{"formula": "Al2Au3Co3", "sg": "Fmmm", "xc": "EAM (force field)", "bulk modulus B0 [GPa]": 137}
{"formula": "CdMgTe2", "sg": "P4/mmm", "case": "uniaxially strained by -0.5% along [001]", "xc": "DFT (r2SCAN)", "lowest optical phonon frequency at Γ (imaginary shown as negative) [1/cm]": 33.20}
{"formula": "SnHfPb2O6", "sg": "I4mm", "xc": "DFT (PBE)", "reciprocal of the direction-averaged inverse hole effective mass [m_0]": 0.666}
{"formula": "V3MoSe6Te2", "sg": "Pm", "xc": "PET-OMat-S (machine-learned potential)", "remark": "doubtful: it includes the strain energy of another functional's geometry", "formation enthalpy [eV per atom]": -0.59}
{"formula": "VOCl", "sg": "Pmmn", "case": "+1.5% biaxial strain in the (001) plane", "experiment": "unstrained VOCl (Pmmn): volume = 16.44 Å³/atom (diffraction)", "xc": "rVV10", "average volume per atom [Å³ per atom]": 16.7}
{"formula": "Al5CuMoW", "sg": "P4/mmm", "case": "applied [110]–[001] shear of +1.5%", "xc": "EAM (force field)", "E(ε) − E(0) [meV per atom]": 0.506, "shear component of the stress tensor [GPa]": 0.671}
{"formula": "Cu4Ni3", "sg": "C2/m", "case": "uniaxial ε_[010] = +1.5%, ε⊥ = 0", "xc": "DFT (PBEsol)", "max. atomic spin moment ms [Bohr magnetons]": 0.129, "E(ε) − E(0) [meV per atom]": 2.035, "uniaxial normal stress (compression negative) [GPa]": 4.447}
{"formula": "Ca2Na2AsSb", "sg": "P4mm", "xc": "DFT (PBE)", "formation enthalpy [eV per atom]": -0.71}